{"compound": "TlScAg2S4", "space_group": "I-4, #82", "method": "PBEsol", "formation energy [eV/atom]": -0.6}
{"compound": "Ni4Pd5", "space_group": "Immm, #71", "method": "MEAM (force field)", "shear modulus (Hill average) [GPa]": 61.69, "Young's modulus (Hill average) [GPa]": 166.9, "Poisson's ratio (Hill average)": 0.352, "longitudinal speed of sound in a polycrystal [km/s]": 5.042, "transverse speed of sound in a polycrystal [km/s]": 2.407, "elastic Debye temperature [K]": 340.3}
{"compound": "Cu6PtNb2Ti", "space_group": "P4mm, #99", "method": "SCAN", "density of states within about 0.2 eV of the Fermi level [states/eV per atom]": 0.781}
{"compound": "YPt2NiGa4", "space_group": "R-3m", "method": "HSE06", "volume [Å³/atom]": 16}
{"compound": "IrFeTaTi", "space_group": "F-43m, #216", "method": "MACE-MPA-0 (machine-learned potential)", "bulk modulus [GPa]": 188}
{"compound": "ZrSnSe4", "space_group": "P2/m", "method": "vdW-DF", "density of states within about 0.2 eV of the Fermi level [states/eV per atom]": 0.244}
{"compound": "Zn4SSe3", "space_group": "Pmm2, #25", "method": "r2SCAN", "volume [Å³/atom]": 22}
{"compound": "Ti3Mg5", "space_group": "Pmmm", "method": "LDA+SOC", "magnetic moment [μB/atom]": 0.0}
{"compound": "Heusler SnCo2V", "method": "r2SCAN", "remark": "doubtful: this method may have relaxed the cell to another structure than the given one", "shear modulus (Hill average) [GPa]": 66.26, "Young's modulus (Hill average) [GPa]": 178.2}
{"compound": "NbTa3", "space_group": "Cmcm, #63", "method": "PET-MAD-S 1.6 (machine-learned potential)", "formation energy [eV/atom]": 0.0}
{"compound": "Heusler SnCo2Hf", "space_group": "Fm-3m, #225", "method": "LDA", "remark": "doubtful", "volume [Å³/atom]": 14, "lab value": "volume 15.03 Å³/atom (diffraction)"}
{"compound": "CH7N7O4", "space_group": "Pc", "system": "+2.4% biaxial strain in the (001) plane", "method": "r2SCAN0", "computed smallest direct gap [eV]": 4.910}
{"compound": "SnPb5S6", "space_group": "C2/m, #12", "method": "HSE06", "computed band gap [eV]": 0.6}
{"compound": "Ag2BiNaCl6", "space_group": "R3, #146", "system": "external pressure of 6 GPa", "method": "evGW0@PBEsol", "computed band gap [eV]": 4.8}
{"compound": "NbTiLu2O7", "space_group": "Cm, #8", "method": "SCAN", "magnetic moment [μB/atom]": 0.1}
{"compound": "CaPb2B2Se6", "space_group": "C2/m, #12", "method": "N12", "volume [Å³/atom]": 27}
{"compound": "GaZnNi4N2", "space_group": "P-6m2, #187", "method": "PBEsol", "formation energy [eV/atom]": 0.1}
{"compound": "Ge2SnTiO6", "space_group": "Fm-3m, #225", "method": "AM05", "computed smallest direct gap [eV]": 1.861}
{"compound": "TiZrHf2O8", "space_group": "C2/m, #12", "system": "biaxial ε_∥ = +0.5%, (001) plane", "method": "GAM", "hole mass (harmonic mean over directions) [m_e]": 2.321}
{"compound": "Nb2TiSi2C5", "space_group": "P3m1, #156", "method": "PBEsol", "formation energy [eV/atom]": 0.0}
{"compound": "Cd2Hg4Se3S3", "space_group": "P1", "method": "HSE06", "computed band gap [eV]": 0.6}
{"compound": "HgCsN3O6", "space_group": "R3, #146", "system": "biaxial ε_∥ = -3%, (0001) plane", "method": "PBEsol+D3(BJ)", "electron effective mass [m_e]": 0.37}
{"compound": "Sb4As2SeS2", "space_group": "P-1, #2", "system": "chemically ordered, C2/m", "method": "MS-B86bl", "density of states within about 0.4 eV of the Fermi level [states/eV per atom]": 0.188}
{"compound": "Co4Rh2WMo", "space_group": "Amm2, #38", "method": "r2SCAN", "magnetic moment [μB/atom]": 0.5}
{"compound": "hcp nickel", "system": "+1.5% axial strain in the [0001] direction", "method": "LDA", "magnetic moment [μB/atom]": 0.6, "lab value": "unstrained Ni (Fm-3m): saturation moment per atom 0.6 μB (bulk value)"}
{"compound": "CuInHf2O6", "space_group": "R3", "method": "PBEsol", "formation energy [eV/atom]": -2.5}
{"compound": "carbon dioxide", "space_group": "Pa-3, #205", "system": "external pressure of 1.5 GPa", "method": "HSE06+D3", "lattice constant a [Å]": 5.441, "density [g/cm³]": 1.815, "mean distance to the nearest neighbour [Å]": 1.161, "shortest distance from O to its first shell of neighbours [Å]": 1.161, "longest distance from O to its first shell of neighbours [Å]": 1.161, "change in volume [%]": -12.16, "lab value": "CO2 (cubic, molecular centres on fcc lattice, Pa-3): a = 5.56 Å; CO2 (solid, Pa-3) at ambient pressure: density 1.56 g/cm³ (solid)"}
{"compound": "Rh5RuAl6", "space_group": "Cmmm", "method": "r2SCAN", "elastic Debye temperature [K]": 555.0}
{"compound": "Cu4Pt3", "space_group": "R3m, #160", "system": "biaxial ε_∥ = +3%, (10-10) plane", "method": "r2SCAN", "computed band gap [eV]": 0.0}
{"compound": "Ta2Mo2S5Te3", "space_group": "P3m1, #156", "method": "PBEsol+SOC", "largest spin moment on one atom [μB]": 0.023}
{"compound": "CrIn2TeO8", "space_group": "Cmmm, #65", "method": "r2SCAN", "lattice constant a [Å]": 6.580, "lattice constant b [Å]": 6.863, "lattice constant c [Å]": 6.251, "density [g/cm³]": 6.321, "mean distance to the nearest neighbour [Å]": 1.937}
{"compound": "C10H6Te2", "space_group": "P-1", "method": "DSH", "computed band gap [eV]": 3.7}